Simulation summary

Task: estimate the HSE06 result for Mo4TiSTe9 (Cm).
Answer: computed band gap 0.00 eV

Task: estimate the TM result for Ba2IrScO6 (P4/mmm) (P4/mmm order with 67% unlike pairs).
Answer: computed band gap 0.00 eV

Task: estimate the CAM-B3LYP result for C6BrCl2N3O6 (C2) (at 1.5 GPa).
Answer: computed band gap 6.85 eV

Task: estimate the r2SCAN result for Cu2InGa4 (C2/m) (on the lattice of Ag2InGa4).
Answer: computed band gap 0.00 eV

Q: What does r2SCAN give for Cu2NiSn (R3m) (at 5 GPa)?
A: The computed band gap is 0.00 eV.

Q: What does PBEsol give for cubic PbZrO3 (Pm-3m)?
A: The computed band gap is 2.33 eV.

Task: estimate the HSE12s result for U3O8 (P-62m) (started as Amm2) (remark: doubtful).
Answer: computed band gap 0.00 eV
Experimentally, U3O8 (Amm2) has a band gap of 1.89 eV (film, UV-vis spectroscopy).

Task: estimate the rVV10 result for C6H8I4Hg2N2 (P-1) (at 2 GPa).
Answer: computed band gap 1.56 eV

Q: What does HSE06 give for ScTiPt (P-62m)?
A: The computed band gap is 0.00 eV.

Task: estimate the MN15-L result for VCrB2 (Cm).
Answer: computed band gap 0.00 eV

Q: What does HISS give for Pt2Cu2Mn (R-3m) (remark: not the ground state)?
A: The computed band gap is 0.00 eV.

Q: What does M06-SX give for Pb2Mg2SSe3 (P4mm) (+3% biaxial strain in the (110) plane, other dimensions held)?
A: The computed band gap is 1.67 eV.

Task: estimate the r2SCAN+rVV10 result for Na2O (P63mc).
Answer: computed band gap 2.30 eV

Task: estimate the HSE06 result for Ta4HfW5 (P4/mmm).
Answer: computed band gap 0.00 eV

Task: estimate the HSE06 result for ScFeC2 (Amm2) (+0.8% biaxial strain in the (001) plane).
Answer: computed band gap 0.00 eV

Q: What does r2SCAN give for HfGe2SiO8 (Pmmn)?
A: The computed band gap is 2.75 eV.